Calculated properties

crystal  space group  theory  energy above hull [meV/atom]  cohesive energy [eV/atom]  density [g/cm³]  formation energy with spin-orbit coupling [eV/atom]  observed
K2SnBr6  P4/mnc  r2SCAN+rVV10  0.0  2.94  3.93  -1.354  K2SnBr6 (P21/c): formation enthalpy = -1.398 eV per atom (at 298 K, by solution calorimetry); K2SnBr6 (phase not stated): density = 3.783 g/cm³
Rb2KYbF6  P21/c  r²SCAN  0.0  4.42  4.25  -3.469  -